| formula | space group | case | theory | result | observed |
|---|---|---|---|---|---|
| HfZrN2 | P-6m2, #187 | - | PBEsol | lattice parameter along the a axis 3.142 Å; lattice parameter c 5.414 Å; crystal density 10.68 g/cm³; nearest-neighbor distance averaged over all atoms 2.257 Å; shortest nearest-neighbor distance 2.250 Å | - |
| WMoS2Te2 | P-6m2, #187 | - | PBE+D3(BJ) | lattice parameter along the a axis 3.308 Å; lattice parameter c 12.99 Å | - |
| wurtzite InP(10-10) surface | - | 3.6-Å-thick slab | HSE06@PBE | computed bandgap energy 2.33 eV | InP (P63mc): band gap = 1.42 eV (nanostructure, 300 K, photoluminescence) |
| MnFeNi6 | P4/mmm, #123 | - | PBE | lattice parameter along the a axis 3.559 Å; lattice parameter c 7.114 Å; crystal density 8.531 g/cm³; nearest-neighbor distance averaged over all atoms 2.500 Å; mean nearest-neighbour (NN) distance of nickel for a coordination number of 12 2.516 Å | - |
| AlNbO4(010) surface | Pbcn, #60 | 5.6-Å-thick slab | r²SCAN | EA 3.41 eV | - |
| LaAuAl3 | I4mm | - | PBE | formation energy per atom -0.67 eV atom⁻¹ | - |
| V2Cl | C222 | (001) surface, 23.0 Å film | LDA | computed bandgap energy 0.00 eV | - |
| rock-salt ScSe | Fm-3m | (001) surface, 16.2 Å film | r²SCAN | DOS within ~0.2 eV of EF 0.608 states/eV per atom | - |